1. Ac4Cu3TeO12 [P-1]: DFT (r2SCAN) largest atomic moment 0.60 μB, magnetisation 0.04 T
2. iron titanium oxide Fe3TiO6 [P1]: r2SCAN+U largest atomic moment 3.88 μB, magnetisation 0.45 T, lead of parallel spins over the best other order -120 meV per magnetic atom
3. Gd-Au-Ga compound GdAuGa [Pnma]: DFT (r2SCAN) largest atomic moment 7.10 μB, magnetisation 0.00 T, size of the spin polarisation at Fermi level 0.0 %, lead of parallel spins over the best other order -4 meV per magnetic atom
4. Tl2MnPdF6 [P4/mmm]: r2SCAN+U largest atomic moment 4.17 μB, lead of parallel spins over the best other order -206 meV per magnetic atom
5. Sc-Bi compound Sc2Bi [P4/nmm]: r2SCAN+rVV10 (remark: the magnetic order is undecided) largest atomic moment 0.36 μB, magnetisation 0.07 T, size of the spin polarisation at Fermi level 12 %, lead of parallel spins over the best other order 3 meV per magnetic atom
6. Ca-La-Ni compound CaLaNi10 [Immm]: DFT (r2SCAN) largest atomic moment 0.56 μB, magnetisation 0.30 T, size of the spin polarisation at Fermi level 60 %, lead of parallel spins over the best other order 35 meV per magnetic atom
7. EuBPO5 [P3121]: DFT (r2SCAN) (remark: the magnetic order is undecided) largest atomic moment 6.77 μB, magnetisation 0.88 T, lead of parallel spins over the best other order 1 meV per magnetic atom
8. CrTeO3 [Pnma]: r2SCAN+U largest atomic moment 3.04 μB, magnetisation 0.00 T, lead of parallel spins over the best other order -10 meV per magnetic atom
9. lithium zinc iron fluoride LiZnFeF6 [P-421m]: r2SCAN+U largest atomic moment 4.03 μB, magnetisation 0.00 T, lead of parallel spins over the best other order -57 meV per magnetic atom
10. calcium antimonide Ca5Sb3 [P63/mcm]: DFT-PBE largest atomic moment 0.06 μB, magnetisation 0.04 T, size of the spin polarisation at Fermi level 24 %, lead of parallel spins over the best other order 9 meV per magnetic atom
11. gadolinium platinum antimonide GdPtSb [P-62m]: DFT-PBE largest atomic moment 6.93 μB, magnetisation 1.19 T, size of the spin polarisation at Fermi level 19 %, lead of parallel spins over the best other order 0.0 meV per magnetic atom
12. gamma-NaFeO2: r2SCAN+U largest atomic moment 3.70 μB, magnetisation 0.00 T, lead of parallel spins over the best other order -289 meV per magnetic atom; vs lab value: NaFeO2 (R-3m): saturation moment per atom = 1.25 μB (in a saturating field, pulsed-field magnetization to 25 T); NaFeO2 (β, Pna21): ordered moment = 4.2 μB (for Fe, 290 K)
13. Li5VO4F [Cm]: DFT (r2SCAN) largest atomic moment 0.73 μB, magnetisation 0.00 T, lead of parallel spins over the best other order -22 meV per magnetic atom
14. manganese fluoride MnF3 [R3]: r2SCAN+U largest atomic moment 4.16 μB, magnetisation 0.00 T, lead of parallel spins over the best other order -7 meV per magnetic atom; vs lab value: MnF3 (monoclinic, C2/c): ordered moment = 4 μB (for Mn, 4.2 K)
15. FeAu3Cl6 [R-3]: r2SCAN+U+rVV10 largest atomic moment 4.02 μB, magnetisation 0.00 T, lead of parallel spins over the best other order -4.9 meV per magnetic atom
16. manganese iron silicide MnFeSi [P-62m]: DFT (r2SCAN) largest atomic moment 3.16 μB, magnetisation 1.60 T, size of the spin polarisation at Fermi level 55 %, lead of parallel spins over the best other order 74 meV per magnetic atom